Computed values

tetragonal Zr6Ti4AgAu [I4/mmm]
functional: HSE06 hybrid DFT
remark: without LO-TO splitting
ω_max(Γ): 235 cm-1

Ti2N2O [Cmc21]
functional: DFT-LDA
isotropic shear modulus μ (Hill approximation): 26.90 GPa
E_Hill: 74.31 GPa
Poisson's ratio (Hill): 0.381
polycrystalline longitudinal elastic wave velocity vl: 6.931 km s⁻¹
S-wave velocity of the polycrystalline material: 3.034 km s⁻¹

monoclinic Na2YBiTe3Se [Pm]
functional: r2SCAN meta-GGA
frequency of the highest optical mode at Γ in the computed cell: 181.2 cm-1
energy relative to the composition-weighted average of Na2YBiSe4 and Na2YBiTe4 in their P2/m forms: 5.136 meV/atom

trigonal MgLaAu2Zn2 [P-3m1]
functional: rev-vdW-DF2
V/N: 20.4 Å³ per atom

orthorhombic GeClBr [Pnma]
functional: r²SCAN+rVV10
calculated direct gap Eg,dir: 3.085 eV

monoclinic Fr2Cs3HBr4 [Cm]
functional: DFT (PBEsol)
ΔHf: -1.51 eV/atom

trigonal SrAlGaGe2O8 [P3]
functional: LC-ωPBE
remark: doubtful: it includes the strain energy of another functional's geometry
energy relative to the composition-weighted average of SrAl2Ge2O8 and SrGa2Ge2O8 in their P-3 forms: 1.273 meV/atom

tetragonal SrNiSn3 [I4mm]
functional: r²SCAN+SOC
V/N: 24.5 Å³ per atom
experiment: volume = 24.44 Å³/atom (diffraction)

cubic Sr2LaNbO6 [Fm-3m]
functional: r²SCAN+D3(BJ)-ATM
ΔHf: -3.18 eV/atom

rhombohedral KHF2 [R-3m]
functional: r2SCAN meta-GGA
a-axis lattice constant: 4.056 Å
c: 14.33 Å
crystal density: 1.906 g cm⁻³
⟨dNN⟩: 1.516 Å
mean separation ⟨d⟩ between potassium and its 6 closest neighbors: 2.656 Å
experiment: KHF2 (α, I4/mcm): density = 2.37 g/cm³ (relative density)

trigonal AlSiO3 [P-31m]
functional: PBEsol+D3(BJ)
average electronic part of the relative permittivity: 3.243
mean long-wavelength refractive index: 1.801
birefringence (ne − no): -0.015

CuAs [P-3m1]
functional: HSE06 hybrid DFT
DOS within ~0.2 eV of EF: 0.315 states/eV per atom
⟨vF⟩: 8.931 10⁵ m/s

LiAgAl2Te4 [I-4]
functional: PET-OMAD-S (machine-learned potential)
ΔHf: -0.47 eV/atom

AlGaAsSb [Cc]
functional: rSCAN
remark: doubtful: it includes the strain energy of another functional's geometry
energy relative to the composition-weighted average of Al2AsSb and Ga2AsSb in their I-42d forms: 3.283 meV/atom

CaTiF6 [R-3]
functional: HSE06 hybrid DFT
V/N: 17.6 Å³ per atom
experiment: CaTiF6 (R-3m): volume = 16.99 Å³/atom (diffraction)

monoclinic Cd8S6TeSe [Pm]
functional: Stillinger-Weber (force field)
remark: without LO-TO splitting
ω_max(Γ): 375 cm-1

orthorhombic La2PtAuZn4 [Amm2]
functional: optB88-vdW
DOS within ~0.2 eV of EF: 0.630 states/eV per atom

rhombohedral Lu2BiTe [R-3m]
functional: SevenNet-l3i5 (machine-learned potential)
isotropic shear modulus μ (Hill approximation): 19.72 GPa
E_Hill: 51.96 GPa
elastic tensor component C11: 76.93 GPa
elastic tensor component C12: 30.56 GPa
elastic tensor component C13: 40.30 GPa
elastic tensor component C33: 54.10 GPa

orthorhombic WOF3 [Cmcm], +0.8% isotropic strain within the (100) plane
functional: optB88-vdW
calculated energy band gap: 0.00 eV

triclinic TiAgF6 [P-1]
functional: DFT (PBEsol)
remark: without LO-TO splitting
ω_max(Γ): 618 cm-1

monoclinic Ba2CaSnS4 [P2/m]
functional: r2SCAN meta-GGA
frequency of the highest optical mode at Γ in the computed cell: 238.7 cm-1

tetragonal Sr2InO3Cl [P4/nmm]
functional: SCAN+rVV10
effective mass of electrons: 0.36 mₑ

orthorhombic RbCN [Pmmn]
functional: r²SCAN+D4
V/N: 26.2 Å³ per atom

monoclinic Ba2MgAl2As4 [C2/m]
functional: PBEsol+D3
calculated energy band gap: 0.23 eV